Simulation summary

- w-BN (P6_3mc, No. 186), under biaxial strain of -2.4% in the (10-10) plane: GW (G0W0@PBE) calculated band gap Eg 6.6 eV; vs expt.: unstrained BN (hexagonal, P63/mmc): band gap = 6.4 eV (approximate)
- Sr2ZnN2 (I4/mmm, No. 139): DFT (PBEsol) calculated band gap Eg 0.8 eV
- rock-salt TlCl (Fm-3m, No. 225): PBE+SOC calculated band gap Eg 2.1 eV; vs expt.: TlCl (Pm-3m): band gap = 3.2 eV (single crystal, luminescence excitation spectra)
- Bi2O2Se (I4/mmm, No. 139): DFT (PBE) calculated band gap Eg 0.5 eV
- HfVNbN3 (I4mm, No. 107): r2SCAN meta-GGA (remark: not the ground state; doubtful) calculated band gap Eg 0.0 eV
- B2 CsBr, at p = 2 GPa: r²SCAN+D3(BJ) calculated band gap Eg 5.3 eV; vs expt.: CsBr (Pm-3m) at ambient pressure: band gap = 7.3 eV
- alpha-Ti, at p = 12 GPa: DFT (PBE) calculated band gap Eg 0.0 eV; vs expt.: Ti (P63/mmc) at ambient pressure: band gap = 0 eV (a metal, no gap)
- ZnO: PBE0@PBE calculated band gap Eg 3.3 eV; vs expt.: band gap = 3.2 eV (bulk)
- MgZnO2 (P4/mmm, No. 123): HSE06@PBE calculated band gap Eg 3.5 eV; vs expt.: MgZnO2 (alloy, P63mc): band gap = 4.5 eV (film)
- AlBN2 (P3m1, No. 156), -0.75% [1-100] uniaxial strain: PBE+D4 calculated band gap Eg 4.3 eV
- GaP, under biaxial strain of -1.5% in the (001) plane: PBEsol0 calculated band gap Eg 2.7 eV; vs expt.: unstrained GaP (zincblende, F-43m): band gap = 2.25 eV (300 K)
- ScAl2N3 (P3m1, No. 156), +3% [0001] uniaxial strain: PBE0 calculated band gap Eg 4.8 eV
- W3Nb2 (R-3m), on the lattice of W3Mo2: DFT (PBEsol) calculated band gap Eg 0.0 eV
- hexagonal diamond Si (P6_3/mmc, No. 194): r2SCAN meta-GGA calculated band gap Eg 0.6 eV; vs expt.: band gap = 1.2 eV (4-layer polytype, optical transmission)
- Li4I3Cl (Pm-3m, No. 221): HSE06@PBE calculated band gap Eg 5.2 eV
- antifluorite Mg2Ge (Fm-3m, No. 225), at p = 4.5 GPa: HSE06 hybrid DFT (remark: doubtful: the step to a band edge, which was taken from another method's bands, may not hold here) calculated band gap Eg 0.5 eV; vs expt.: Mg2Ge (cubic, Fm-3m) at ambient pressure: band gap = 0.55 eV
- GaAl2P2Sb (I-4m2, No. 119), cell parameters taken from GaAl2P2As: HSE06@PBE calculated band gap Eg 1.4 eV
- half-Heusler ScPdSb (F-43m, No. 216): HSE06 hybrid DFT calculated band gap Eg 0.5 eV; vs expt.: band gap = 0.23 eV
- YAu (Pm-3m), on the lattice of LuAu: DFT (PBEsol) calculated band gap Eg 0.0 eV
- rutile ZnF2 (P4_2/mnm, No. 136): HSE06 hybrid DFT calculated band gap Eg 6.1 eV; vs expt.: band gap = 7.0 eV
- ZnSe, at p = 1 GPa: HSE06@PBE calculated band gap Eg 2.5 eV; vs expt.: ZnSe (cubic, F-43m) at ambient pressure: band gap = 2.8 eV
- wurtzite MgTe: HSE06@PBE calculated band gap Eg 3.3 eV; vs expt.: band gap = 3.49 eV (β, wurtzite, direct)
- Al: r²SCAN+rVV10 calculated band gap Eg 0.0 eV; vs expt.: band gap = 0 eV (a metal, no gap)
- beta-cristobalite SiO2 (I-42d, No. 122), under biaxial strain of +1% in the (001) plane: rSCAN calculated band gap Eg 6.5 eV; vs expt.: unstrained SiO2 (phase not stated): band gap = 9.1 eV (298 K)